DFT results

Q: What does DFT (LDA) give for the (010) facet of Ge1 O4 Ti1 (space group Cmmm) (9.6 Å thick film)?
A: The VBM depth below vacuum is 7.6 eV.

Task: estimate the DFT (LDA) result for WMoSe4 (space group P-6m2).
Answer: calculated largest gap near E_F 0.866 eV and calculated energy gap between occupied and unoccupied states 0.866 eV
Experimentally, Mo0.5W0.5Se2 (monolayer, P63/mmc) has an optical gap of 1.65 eV (monolayer, 12 K, photoluminescence).

Q: What does DFT (PBEsol) give for the (11-20) facet of As4 Fe1 Ni1 (space group R-3m) (4.1 Å thick film) (remark: doubtful)?
A: The γ_surf is 0.7 J/m².

Q: What does optB88-vdW give for ordered PtS0.5Se1.5 (space group Pm)?
A: The DOS within ~0.2 eV of E_F is 0.100 states/eV per atom.

Q: What does GLLB-SC give for zinc-blende CdS?
A: The calculated smallest direct gap is 2.223 eV.
Measurements on CdS (F-43m) find a band gap of 2.42 eV (sphalerite, 298 K).

Task: estimate the revPBE result for the (100) surface of rutile SnO2 (space group P42/mnm) (9.5 Å film).
Answer: EA 6.2 eV
As measured, SnO2 (P42/mnm) has an electron affinity of 4.8 eV.

Q: What does rev-vdW-DF2 give for the (001) facet of Nb1 Si6 Ta2 (space group C222) (6.6 Å thick film) (remark: doubtful: it includes the strain energy of another functional's geometry)?
A: The γ_surf is 2.6 J/m².

Q: What does vdW-DF-C09 give for neutral interstitial H in chalcopyrite CuGaS2 (32-site supercell, all Δμ = 0 relative to the elemental phases) (remark: doubtful: it includes the strain energy of another functional's geometry)?
A: The E_f is 1.5 eV.

Task: estimate the PBE+D3(BJ) result for O3 Pb1 Sn2 (space group P2_1/m).
Answer: volume per atom 18 Å³ per atom

Task: estimate the DFT (PBEsol) result for Al1 Cd1 S7 Y3 (space group P6_3).
Answer: length of lattice vector a 9.570 Å, unit-cell parameter c 6.181 Å, D_calc 4.272 g/cm³, average nearest-neighbor distance 2.487 Å and mean bond length at the Al site for 4-fold coordination 2.253 Å

Task: estimate the DFT (PBEsol) result for Mg3SbAs (space group Cmme).
Answer: calculated VBM–CBM gap 0.0 eV

Q: What does DFT (r2SCAN) give for a neutral Ba-site vacancy in rhombohedral BaTiO3 (+1.2% biaxial strain in the (0001) plane, 35-atom supercell)?
A: The net spin magnetisation per cell is 2 μ_B and the largest atomic spin magnetic moment is 0.132 μ_B.